orthorhombic GaAsO4 (space group Cmcm); r2SCAN+rVV10; volume per atom 11.0 Å3/atom; vs measured: GaAsO4 (P3121): volume 13.61 Å³/atom (173 K, diffraction)
orthorhombic In3Ni (space group Pnma); DFT-r2SCAN; volume per atom 20.0 Å3/atom
orthorhombic SnAu2BaS4 (space group C222_1); DFT-r2SCAN; volume per atom 26.1 Å3/atom
Ni2Cu5Sn4Sb4 (space group P-3m1); DFT-r2SCAN; compression modulus 77 GPa
tetragonal TaInBe2N4 (space group I-42m); r2SCAN+rVV10; density ρ 7.01 g cm⁻³; energy above the lowest-energy combination of other phases 149 meV atom⁻¹; cohesive energy (E_coh) 5.60 eV per atom
cubic Au7Li16K6 (space group Fm-3m); DFT-r2SCAN; volume per atom 22.1 Å3/atom
Ca2BeN2 (space group Ibam); DFT-r2SCAN; net spin moment 0.00 μ_B/atom
Sc3Hf2Sn3 (space group Pnma), (011) surface; DFT-r2SCAN; molecular CH4 adsorption energy (DFT, r2SCAN) -0.27 eV
GaIrV2O8 (space group Pnnm); r2SCAN+U; shear elastic modulus 59 GPa; Young modulus 150 GPa
orthorhombic BeZnSe2 (space group Pna2_1); r2SCAN+rVV10; shear elastic modulus 41 GPa; Young modulus 103 GPa
tetragonal Li3SbS4 (space group I-42m); r2SCAN+rVV10; volume per atom 21.4 Å3/atom
orthorhombic PdBaSe2 (space group Cmcm); DFT-r2SCAN; E_f -1.36 eV per atom
rhombohedral In4Ag3O8 (space group R-3m), neutral oxygen vacancy (VO); DFT-r2SCAN; change in net magnetic moment per vacancy 0.00 μB
rock-salt SnSe (110); r2SCAN+rVV10; γ_surf 0.36 J/m2
monoclinic V2Ni2O7 (space group P2_1/c); r2SCAN+rVV10; compression modulus 122 GPa
rhombohedral Sc2CaSe4 (space group R-3m); r2SCAN+rVV10; compression modulus 39 GPa
triclinic AlGaYNdO6 (11-2) (space group P-1); DFT-r2SCAN; γ_surf 1.48 J/m2
cubic BeIr2Fe (space group Fm-3m), neutral iron vacancy (VFe); DFT-r2SCAN; change in net magnetic moment per vacancy -6.53 μB
triclinic Bi2GeTe5 (space group P-1), neutral germanium vacancy (VGe), at the Ge-rich extreme; r2SCAN+rVV10; energy of formation 0.32 eV
monoclinic BeMg3YB15 (space group Pm); DFT-r2SCAN; E_f -0.21 eV per atom
trigonal Ca4Sr4Ba4H5F19 (space group P3m1), sodium on the calcium site (NaCa); derived from HSE06, and from the study of a defect (r2SCAN, against HSE06's band edges); distance from the dopant's acceptor transition level to the nearer of the VBM and CBM 2.26 eV
monoclinic VTi2C3 (space group C2/m); DFT-r2SCAN; volume per atom 9.7 Å3/atom
orthorhombic CaCdAsO5H (space group Pnnm); DFT-r2SCAN; density ρ 3.79 g cm⁻³; energy above the lowest-energy combination of other phases 32 meV atom⁻¹; cohesive energy (E_coh) 4.36 eV per atom
Fe(SO4)F (space group C2/c); DFT-HSE06; calculated min. direct gap 3.85 eV; density ρ 3.34 g cm⁻³; energy above the lowest-energy combination of other phases 3 meV atom⁻¹
tetragonal GaIn3N4 (space group I-42m); DFT-r2SCAN; volume per atom 14.4 Å3/atom
GeNb2O6 (space group Cc); DFT-HSE06; calculated min. direct gap 2.76 eV; calculated SOC-corrected band gap 2.71 eV
orthorhombic Ni4Dy2H (space group Imm2); DFT-r2SCAN; volume per atom 13.3 Å3/atom
rhombohedral Y2NS (space group R-3m); DFT-r2SCAN; E_f -2.10 eV per atom
CsCl-type CoFe (211); r2SCAN+rVV10; γ_surf 3.25 J/m2
orthorhombic TaBa2SbP2 (100) (space group Pnma); r2SCAN+rVV10; γ_surf 0.71 J/m2
ThPd5Ga2 (space group I4/mmm), (001) surface, sites: 2; the study of adsorption in the RPA (on RPBE's orbitals and structures); ΔE_RPA(top − best non-top site) for CO 0.10 eV
monoclinic Ti4HfN (21-1) (space group C2/c); DFT-r2SCAN; WF 3.49 eV